DFT (r2SCAN) run on UAsS (I4/mmm) finished: N(E) within ~0.4 eV of E_F = 0.804 states/eV per atom, spin polarization around the Fermi energy = 80.09 %, max. atomic spin moment m_s = 2.384 Bohr magnetons; vs experiment: UAsS (P4/nmm): ordered moment 1.24 μB (for U, 4 K, neutron powder diffraction)
v2-sregTM run on La3GeSe2 (C2/m), Ge-site Sb, 1 in every 5 substituted finished: N(E) within ~0.4 eV of E_F = 0.393 states/eV per atom
BEEF-vdW run on V4NbTi (F-43m), neutral antisite vanadium on the Ti sublattice, cell size N_atoms = 24 finished: N(E) within ~0.4 eV of E_F = 1.621 states/eV per atom
DFT (r2SCAN) run on Ru2BiLaO6 (Imm2), neutral O vacancy (site 3 of 3), cell size N_atoms = 30 finished: N(E) within ~0.4 eV of E_F = 0.332 states/eV per atom, spin polarization around the Fermi energy = -71.22 %, total spin magnetic moment of the cell = 6 Bohr magnetons, max. atomic spin moment m_s = 0.910 Bohr magnetons
DFT (r2SCAN) run on Bi2PtSe (R-3m) finished: N(E) within ~0.4 eV of E_F = 0.469 states/eV per atom
DFT (r2SCAN) run on YB6 (Pm-3m), B-site Al, 1 in every 24 substituted finished: N(E) within ~0.4 eV of E_F = 0.132 states/eV per atom
r²SCAN+rVV10 run on InCuAgMg (F-43m) finished: N(E) within ~0.4 eV of E_F = 0.219 states/eV per atom
DFT (r2SCAN) run on Pd3ScMg2 (P4/mmm) finished: N(E) within ~0.4 eV of E_F = 0.420 states/eV per atom
r²SCAN+rVV10 run on CoO2, Co-site Ru in a sheet, 1 in every 12 substituted finished: N(E) within ~0.4 eV of E_F = 0.365 states/eV per atom, spin polarization around the Fermi energy = -86.71 %, total spin magnetic moment of the cell = 13 Bohr magnetons, max. atomic spin moment m_s = 1.720 Bohr magnetons
hybrid DFT (HSE06) run on Pb3AgLa5 (P6_3/mcm) finished: N(E) within ~0.4 eV of E_F = 0.735 states/eV per atom
hybrid DFT (HSE06) run on PtLaAs (P6_3/mmc), neutral B interstitial, cell size N_atoms = 24 finished: N(E) within ~0.4 eV of E_F = 0.220 states/eV per atom
DFT-PBEsol run on rock-salt GaP (Fm-3m) finished: N(E) within ~0.4 eV of E_F = 0.448 states/eV per atom
HSEsol run on Cu7P (Fm-3m) finished: N(E) within ~0.4 eV of E_F = 0.175 states/eV per atom
r²SCAN+D3(BJ)-ATM+SOC run on Au7Rh (Fm-3m), Au-site Ga (next to 12 Au), 1 in every 28 substituted finished: N(E) within ~0.4 eV of E_F = 0.530 states/eV per atom
DFT-PBEsol run on PdYCa2Sr (P4/mmm) finished: N(E) within ~0.4 eV of E_F = 0.894 states/eV per atom
DFT-PBEsol run on Hf2ZrIrN (Cmcm), Sn substituting for Ir, 1 in 6 finished: N(E) within ~0.4 eV of E_F = 0.575 states/eV per atom
OFR2 run on Mo2WTaSe8 (Cm) finished: N(E) within ~0.4 eV of E_F = 0.321 states/eV per atom
hybrid DFT (HSE06) run on Ti3NbGe5Si3 (P2) finished: N(E) within ~0.4 eV of E_F = 0.228 states/eV per atom
HSE12s run on WV2 (Fd-3m) finished: N(E) within ~0.4 eV of E_F = 0.441 states/eV per atom
DFT (r2SCAN) run on AlCo4W (P-3m1) finished: N(E) within ~0.4 eV of E_F = 0.940 states/eV per atom, spin polarization around the Fermi energy = -40.70 %, max. atomic spin moment m_s = 1.853 Bohr magnetons
DFT (LDA) run on In3Mg4 (P6_3/m), In-site Si, dopant: Si, 16.7% finished: N(E) within ~0.4 eV of E_F = 0.429 states/eV per atom
hybrid DFT (HSE06) run on MAX-phase GaTa2C, Ta-site Re, 1 in every 16 substituted finished: N(E) within ~0.4 eV of E_F = 0.296 states/eV per atom
r²SCAN+SOC run on WTaGe2Si2 (P4/mmm) finished: N(E) within ~0.4 eV of E_F = 0.225 states/eV per atom
DFT (r2SCAN) run on SnAu2Ti (P4/mmm), neutral antisite Ti on the Sn sublattice, cell size N_atoms = 32 finished: N(E) within ~0.4 eV of E_F = 0.741 states/eV per atom